Computed values

Experiment gives unstrained ZnSe (F-43m) an electron mass of 0.17 m_e. With rev-vdW-DF2, we obtain for zincblende zinc selenide ((001)-plane biaxial strain: +1.2%) an electron effective mass of 0.09 electron masses. Calculations on SiGe in I-4m2, no. 119 (+3% [110] uniaxial strain) with MACE-MPA-0 (machine-learned potential) yield an energy relative to the unstrained cell of 5.191 meV/atom and a uniaxial stress, positive in tension of 2.580 GPa. With GGA-PBE, we obtain for GaAl2P3 in Cmc21, no. 36 (Cmc21 ordered phase, 56% dissimilar pairs) a volume of 20.9 Å³ per atom. With GGA-PBEsol, we obtain for Ga2Al2PAs3 in Cm, no. 8 a hole mass (harmonic mean over directions) of 0.178 m_e. With PET-OMAD-S (machine-learned potential), we obtain for Li2MgSb in P4/mmm, no. 123 (remark: without LO-TO splitting) a highest zone-center phonon of 314 cm⁻¹. With PET-OMat-S (machine-learned potential), we obtain for AuAgSn2 in P-6m2, no. 187 a formation energy of -0.10 eV per atom. Calculations on BAlPSb in P3m1 with GGA-PBE yield an electron effective mass of 0.27 electron masses. Measurements on ZrO2 (Fm-3m) find a volume of 10.99 Å³/atom (diffraction). Calculations on cubic zirconia in Fm-3m, no. 225 with SevenNet-0+D3(BJ) (machine-learned potential) yield a volume of 11.2 Å³ per atom. Calculations on MgZnGa4O8 in F-43m (-1.2% biaxial strain in the (110) plane) with GGA-PBE yield a volume of 10.7 Å³ per atom. With r²SCAN, we obtain for KYCrO4 in Pbcm, no. 57 a largest spin moment on one atom of 1.970 μB. With DFT-LDA, we obtain for Ge2SSe in P4/nmm a formation energy of -0.27 eV per atom. With PET-OMat-S (machine-learned potential), we obtain for HfSi2C3 in I-4m2 a lowest optical phonon at the zone centre (negative if imaginary) of 154.1 cm⁻¹. With GGA-PBEsol, we obtain for LiTiWO5 in Amm2, no. 38 (-1.5% [001] uniaxial strain) a volume of 11.5 Å³ per atom. Calculations on KTlCl2 in P-3m1, no. 164 (keeping the KTlBr2 lattice) with GGA-PBE yield a lowest optical phonon at the zone centre (negative if imaginary) of 12.18 cm⁻¹. With DFT-LDA, we obtain for MgGaScO4 in Imma, no. 74 (remark: doubtful) a hole mass (harmonic mean over directions) of 1.087 m_e. With MS2, we obtain for Nb2Cu3Ag in R-3m, no. 166 a density of states within about 0.2 eV of the Fermi level of 1.639 states/eV per atom.